{"formula": "Hf2TiSiC4", "sg": "P3m1", "case": "P3m1 ordered phase, 30% dissimilar pairs", "xc": "DFT-r2SCAN", "formation energy per atom [eV atom⁻¹]": -0.34}
{"formula": "Ru2PdNi3GeSi2", "sg": "Ama2", "xc": "PET-OMat-S (machine-learned potential)", "formation energy per atom [eV atom⁻¹]": -0.43}
{"formula": "TaRh2", "sg": "Immm", "xc": "DFT-r2SCAN", "formation energy per atom [eV atom⁻¹]": -0.45}
{"formula": "MgAl2Se4", "sg": "Aem2", "xc": "DFT-HSE06", "formation energy per atom [eV atom⁻¹]": -1.13}
{"formula": "SrAuIn2Ge", "sg": "I4mm", "xc": "RPA@r2SCAN", "formation energy per atom [eV atom⁻¹]": -0.48}
{"formula": "Zn3Pb5S8", "sg": "Pm", "xc": "PET-OMAD-S (machine-learned potential)", "formation energy per atom [eV atom⁻¹]": -0.51}
{"formula": "AgIn5", "sg": "I4/mcm", "xc": "PET-MAD-S 1.6 (machine-learned potential)", "formation energy per atom [eV atom⁻¹]": -0.01}
{"formula": "nickel monoaluminide", "sg": "Pmmn", "xc": "SevenNet-0 (machine-learned potential)", "formation energy per atom [eV atom⁻¹]": -0.64, "measured": "NiAl (Pm-3m): formation enthalpy -120 kJ/mol (thermochemical measurement)"}
{"formula": "ScInSe3", "sg": "P2/m", "xc": "DFT-PBEsol", "formation energy per atom [eV atom⁻¹]": -0.79}
{"formula": "Ba2GaSnAs", "sg": "P21/m", "xc": "PBEsol+D3(BJ)", "remark": "doubtful: it includes the strain energy of another functional's geometry", "formation energy per atom [eV atom⁻¹]": -0.82}
{"formula": "CoNiW2P4", "sg": "P-3m1", "xc": "DFT-r2SCAN", "formation energy per atom [eV atom⁻¹]": -0.51}
{"formula": "Hf7Si", "sg": "I4/mmm", "xc": "MACE-MPA-0 (machine-learned potential)", "formation energy per atom [eV atom⁻¹]": 0.00}
{"formula": "MgYAg2", "sg": "P63/mmc", "xc": "SOGGA11", "formation energy per atom [eV atom⁻¹]": -0.34}
{"formula": "Bi2Ge2O7", "sg": "Fd-3m", "xc": "DFT (LDA)", "remark": "doubtful: it includes the strain energy of another functional's geometry", "formation energy per atom [eV atom⁻¹]": -1.77}
{"formula": "PbGeSi4N8", "sg": "I-4", "xc": "DFT-r2SCAN", "remark": "doubtful: two programs disagree under PBEsol", "formation energy per atom [eV atom⁻¹]": -0.61}
{"formula": "Zn3Sn3Se4Te2", "sg": "C2/m", "xc": "DFT-PBEsol", "formation energy per atom [eV atom⁻¹]": -0.25}
{"formula": "C20H12As4S4", "sg": "C2/c", "xc": "rVV10", "formation energy per atom [eV atom⁻¹]": 0.03}
{"formula": "Fe7Pt2Co5", "sg": "P4/mmm", "xc": "PET-OMat-S (machine-learned potential)", "formation energy per atom [eV atom⁻¹]": -0.08}
{"formula": "C26H16Se2", "sg": "P2/c", "xc": "rVV10", "formation energy per atom [eV atom⁻¹]": -0.02}
{"formula": "Pt2CuZn", "sg": "I4/mmm", "xc": "DFT-HSE06", "remark": "doubtful: it includes the strain energy of another functional's geometry", "formation energy per atom [eV atom⁻¹]": -0.48}
{"formula": "Pt3Ni4Sn", "sg": "C2/m", "xc": "PET-OMat-S (machine-learned potential)", "formation energy per atom [eV atom⁻¹]": -0.17}
{"formula": "MgZn2Cl6", "sg": "C2/m", "xc": "r2SCAN+rVV10", "formation energy per atom [eV atom⁻¹]": -1.68}
{"formula": "C9H6FNO3Se", "sg": "P-1", "xc": "PBEsol+D3", "formation energy per atom [eV atom⁻¹]": -0.02}
{"formula": "Ge2SiC2", "sg": "C2/m", "xc": "DFT-PBEsol", "formation energy per atom [eV atom⁻¹]": 0.61}